DFT results

Compound & Space group & System & Functional & Remark & Result & expt. \\
\hline
ordered TiSi$_{0.5}$Ge$_{1.5}$ & P3m1 & - & optB88-vdW & - & formation energy 0.31 eV atom⁻¹ & - \\
Na$_{2}$CdO$_{2}$ & I4/mmm & - & PBEsol+D3 & - & frequency of the lowest Γ-point optical mode (negative values denote imaginary frequencies) 92.49 cm^-1 & - \\
ScGa2AlN4 & Pmm2 & - & PBEsol on HSE06 bands with spin–orbit coupling & - & direction-averaged μ$_{e}$ at room temperature 825.6 cm2/V·s; electron mobility along the stress direction at room temperature 863.1 cm2/V·s; mean electron mobility transverse to the applied stress at room temperature 806.8 cm2/V·s; μ$_{h}$ (300 K, directional average) 23.95 cm2/V·s; μ$_{p}$ (∥ stress, 300 K) 37.76 cm2/V·s; mean hole mobility transverse to the applied stress at room temperature 17.04 cm2/V·s & - \\
SrZnSbH & P3m1 & - & PBEsol & - & total (electronic + ionic) dielectric constant 17.6 & - \\
cadmium sulfide & P4$_{2}$/mnm & under uniaxial strain of -3.6% in the [110] direction, other dimensions fixed & PET-MAD-S 1.6 (machine-learned potential) & - & strain energy per atom 7.406 meV atom⁻¹; tension-positive uniaxial stress -2.519 GPa & - \\
ScIn$_{2}$N$_{3}$ & P$\bar{3}$m1 & (0001) biaxial strain, ε = -1% & PET-OMat-S+D3(BJ) (machine-learned potential) & - & cell volume per atom 12.0 A^3/atom & - \\
Sr$_{2}$AuSb & P4/mmm & - & r2SCAN+D3(BJ) & doubtful: it includes the strain energy of another functional's geometry & formation energy -0.99 eV atom⁻¹ & - \\
KGaSe$_{2}$ & I4/mcm & - & vdW-DF & doubtful: it includes the strain energy of another functional's geometry & formation energy -1.03 eV atom⁻¹ & - \\
Mg2Cd3S3Se2 & R3m & -3% biaxial strain in the (0001) plane & HSE03 & - & calculated direct band gap 1.589 eV & - \\
TaNb3Pt & Cm & - & optB88-vdW & doubtful: it includes the strain energy of another functional's geometry & formation energy -0.23 eV atom⁻¹ & - \\
cubic perovskite SrFeO3 & Pm-3m & +3% uniaxial strain along [001] & r2SCAN & - & calculated electronic band gap 0.00 eV & SrFeO3 (Pm-3m): band gap 0.0 eV (film, ellipsometry) \\
InGa3Al2Sb6 & Cm & - & MACE-MPA-0 (machine-learned potential) & - & polycrystalline longitudinal sound velocity 4.013 km/s; v$_{t}$ (polycrystal) 2.186 km/s; elastic Debye temperature θ$_{D}$ 231.5 K & - \\
Cr$_{4}$N & Cmmm & - & PBEsol & doubtful: it relaxed to a cell whose proportions differ from the given one's by over 8% & formation energy -0.19 eV atom⁻¹ & - \\
B3 beryllium selenide & - & under an applied pressure of 5 GPa & r2SCAN+D4 & without LO-TO splitting & top zone-centre optical mode 544 cm^-1 & BeSe (F-43m): highest zone-centre phonon 501 cm⁻¹ (film, Raman scattering) \\
NiAs-type titanium monoselenide & - & (11$\bar{2}$0) biaxial strain, ε = -1% & rVV10 & - & cell volume per atom 17.7 A^3/atom & unstrained TiSe (P63/mmc): volume 17.06 Å³/atom (diffraction) \\
NiAs-type IrSn & P6$_{3}$/mmc & under an applied pressure of 3 GPa & GAM & - & frequency of the lowest Γ-point optical mode (negative values denote imaginary frequencies) 107.2 cm^-1 & - \\
KAuTe & P6$_{3}$/mmc & - & PBEsol+D3(BJ) & - & formation energy -0.56 eV atom⁻¹ & - \\
Cu2ZnSiS2Se2 & Fmm2 & -2% biaxial strain in the (001) plane & MACE-MPA-0 (machine-learned potential) & - & strain energy per atom 3.927 meV atom⁻¹; avg. in-plane stress (+ = tension) -1.594 GPa & - \\
BiAlS$_{3}$ & P2$_{1}$/m & - & PBE0 & - & calculated direct band gap 2.788 eV & - \\
TlHBr & Immm & - & GAM & doubtful & harmonic average of the effective mass of holes over crystal directions 0.681 m₀ & - \\
NbCo$_{4}$Al & F$\bar{4}$3m & - & HSE06 & - & density of states N(E) averaged over approximately E$_{F}$ ± 0.2 eV 0.553 states/eV per atom & - \\
tungsten dinitride & P$\bar{6}$m2 & (10$\bar{1}$0) biaxial strain, ε$_{∥}$ = +2.4%, ε$_{⊥}$ = 0 & r2SCAN & - & frequency of the lowest Γ-point optical mode (negative values denote imaginary frequencies) 520.4 cm^-1; mean electronic dielectric constant ε$_{∞}$ 14.01; mean long-wavelength refractive index 3.742 & - \\
HfNiZn$_{2}$ & F$\bar{4}$3m & - & TM & - & cell volume per atom 14.1 A^3/atom & - \\
Zr$_{2}$Cr$_{3}$Ir & R$\bar{3}$m & - & PBEsol & - & C33 345.8 GPa; C44 70.43 GPa; Poisson's ratio ν$_{H}$ in the Hill approximation 0.360; polycrystalline longitudinal sound velocity 5.600 km/s; v$_{t}$ (polycrystal) 2.615 km/s; elastic Debye temperature θ$_{D}$ 355.3 K & - \\
Zn2RhCu & P4mm & - & MS1 & - & formation energy -0.14 eV atom⁻¹ & - \\
RuPdAs & F$\bar{4}$3m & - & HSE06 & - & formation energy -0.36 eV atom⁻¹ & - \\
Y$_{6}$Zn$_{2}$AlIn$_{3}$ & I4mm & - & SG4 & - & formation energy -0.47 eV atom⁻¹ & - \\
LiCa$_{2}$NTe & P4/mmm & - & revTPSS & - & harmonic average of the effective mass of holes over crystal directions 0.343 m₀ & - \\
Hf$_{2}$TiSnS$_{4}$Se$_{4}$ & C2/m & - & optB88-vdW & - & density of states N(E) averaged over approximately E$_{F}$ ± 0.4 eV 0.178 states/eV per atom & - \\
PtRhCuAl$_{3}$ & Pmm2 & in the unit cell of PtAgCuAl$_{3}$ & HISS & - & density of states N(E) averaged over approximately E$_{F}$ ± 0.2 eV 0.364 states/eV per atom & - \\
WRh & Pmma & - & PET-OMat-S (machine-learned potential) & - & cell volume per atom 14.9 A^3/atom & - \\
RhNiSi4 & R-3m & - & PET-OMAD-S (machine-learned potential) & - & bulk modulus B 158 GPa & - \\